Compound  Symmetry  Method  Result  measured
tetragonal cerium dicarbide  I4/mmm, #139  rev-vdW-DF2  energy of formation -0.22 eV per atom  formation enthalpy = -97.1 kJ/mol (tetragonal, 298 K)
L21 FeCo2Si  -  B3LYP  lattice constant a 5.677 Å  a = 5.64 Å (L2_1 Heusler, powder X-ray diffraction)
paraelectric antimony sulphoiodide  -  rVV10, Reuss's bound, as under hydrostatic pressure  bulk modulus 21 GPa  -
Ruddlesden-Popper Zr2Ba3S7  P42/mnm, #136  HSE06  computed least direct gap 1.69 eV  band gap = 1.28 eV (single crystal, 295 K, photoluminescence peak)
fluorite-type barium difluoride  -  B3LYP  energy of formation -4.21 eV per atom  formation enthalpy = -1204 kJ/mol (298 K)
manganese bismuth telluride  R-3m, #166  r²SCAN+D4  computed least direct gap 1.09 eV  band gap = 0.17 eV (single crystal, 30 K, infrared interband onset)
hexagonal chromium disilicide  -  AM05  volume 11.5 Å³ per atom  volume = 12.02 Å³/atom (diffraction)
perovskite OsNaO3  -  BEEF-vdW  spin moment of Os 0.96 μB  ordered moment = 1 μB (perovskite, for Os)